Simulation summary

Within LDA, InScO3 (indium scandium oxide) (P63/mmc) (remark: doubtful) is found to have a direction-averaged hole mass m_h (harmonic mean) of 0.678 m_e. Experimentally, Al0.5Ga1.5O3 (alloy, monoclinic beta, C2/m) has a band gap of 5.15 eV (film, XPS energy loss onset). Within HSE06@PBE, Ga3AlO6 (R3) is found to have a theoretical min. direct gap of 4.809 eV.